[GGA-PBEsol] PtAu [P-6m2]: unit-cell edge length a = 2.783 Å, c-axis length = 4.766 Å, mass per unit volume = 20.36 g/cc, average nearest-neighbour interatomic distance = 2.783 Å, shortest Au–X distance (X in the first shell) = 2.783 Å, first-shell Au bond distance (max.) = 2.874 Å
[LDA] hexagonal CuSn [P6/mmm], (0001)-plane biaxial strain: -1.2%: volume = 18.0 A^3/atom [measured: unstrained CuSn (P63/mmc): volume = 19.33 Å³/atom (diffraction)]
[MACE-MPA-0 (machine-learned potential)] rhombohedral SbGaAs2 [R3m]: frequency of the lowest Γ-point optical mode (negative values denote imaginary frequencies) = 15.56 cm^-1
[GW (G₀W₀@PBE)] monoclinic W4S7Se [Pm], (001)-plane biaxial strain: -2.4%: calculated lowest direct bandgap = 1.614 eV
[MACE-MPA-0 (machine-learned potential)] Ga7Te10 [R32], -2.4% uniaxial strain along [1-100]: E(ε) − E(0) = 1.897 meV atom⁻¹, uniaxial stress σ (positive in tension) = -0.757 GPa
[GGA-PBEsol] trigonal SnSi4C5 [P3m1] (remark: doubtful: it includes the strain energy of another functional's geometry): formation energy per atom = 0.06 eV/atom
[PBE+U+D3(BJ)-ATM] α-V2O5 [Pmmn], at 2 GPa: volume = 12.5 A^3/atom [measured: V2O5 (Pmmn) at ambient pressure: volume = 12.91 Å³/atom (diffraction)]
[PET-MAD-S 1.6 (machine-learned potential)] SrIn2SbP [P63mc], +1.5% uniaxial strain along [0001]: volume = 30.4 A^3/atom
[HSE06@PBE] monoclinic BaGa2As2 [P2_1/c]: calculated band gap = 1.77 eV
[r²SCAN] tetragonal ScInN2 [P4/mmm]: ε_s = 51.7
[GGA-PBE] GeSi2O6 [C222], +0.75% biaxial strain in the (001) plane: E(ε) − E(0) = 0.554 meV atom⁻¹, average in-plane normal stress (+ tensile, − compressive) = 0.880 GPa
[PET-MAD-S 1.6 (machine-learned potential)] KBBF (KBe2BO3F2) [R32], (0001)-plane biaxial strain: -1.5%: volume = 11.6 A^3/atom [measured: unstrained KBe2BO3F2 (R32): volume = 11.78 Å³/atom (diffraction)]
[r²SCAN] orthorhombic Na3Ag2CoO4 [Pmn2_1]: total magnetic moment per atom = 0.00 μB per atom
[GGA-PBE] PX-phase PbTiO3, (001)-plane biaxial strain: -3%: calculated lowest direct bandgap = 2.248 eV
[PET-MAD-S 1.6 (machine-learned potential)] Ti2W5 [Fmmm]: volume = 16.0 A^3/atom
[GGA-PBE] cubic CsHgCl3 [Pm-3m], +0.75% uniaxial strain along [110]: frequency of the lowest Γ-point optical mode (negative values denote imaginary frequencies) = 33.80 cm^-1
[GGA-PBEsol] HgMg2S2Se [Imm2] (remark: doubtful): hole effective mass m_h* harmonically averaged over directions = 0.823 mₑ
[r²SCAN] monoclinic Si3GeC2 [Cc], (001)-plane biaxial strain: -1.2%: E(ε) − E(0) = 5.254 meV atom⁻¹, average in-plane normal stress (+ tensile, − compressive) = -5.324 GPa
[PBE+U] Sr3CaMn2O6 [Cm]: largest local spin magnetic moment μ_spin = 4.010 μB
[GGA-PBE] orthorhombic Ti3CN2 [Immm], (001)-plane biaxial strain: -2.4%: first-shell Ti bond distance (max.) = 2.151 Å, ε_⊥ (normal to the (001) plane) = 1.370 %
[rev-vdW-DF2] tetragonal Fe5B2P [I4/mcm], (001)-plane biaxial strain: +4.5%: N(E) within ~0.4 eV of E_F = 0.992 states/eV per atom, DOS spin polarization near E_F = -40.99 %, largest local spin magnetic moment μ_spin = 1.924 μB [measured: unstrained Fe5B2P (tetragonal, I4/mcm): ordered moment = 1.73 μB (for Fe, magnetization)]
[GGA-PBE] Na4Cl3Br [I4/mmm]: elastic constant C13 = 11.46 GPa, elastic constant C33 = 46.89 GPa, elastic constant C44 = 11.52 GPa, VRH Poisson's ratio = 0.253, longitudinal wave velocity of the polycrystalline aggregate = 4.145 km s⁻¹, shear sound speed (polycrystalline) = 2.382 km s⁻¹
[GGA-PBEsol] R8 Ge [R-3]: unit-cell edge length a = 9.867 Å, c-axis length = 5.860 Å, mass per unit volume = 5.859 g/cc, average nearest-neighbour interatomic distance = 2.485 Å, shortest Ge–X distance (X in the first shell) = 2.485 Å, first-shell Ge bond distance (max.) = 2.535 Å [measured: Ge (cubic, Fd-3m): density = 5.33 g/cm³ (298 K)]
[EAM (force field)] tetragonal PdNi6Al [P4/mmm]: volume = 12.0 A^3/atom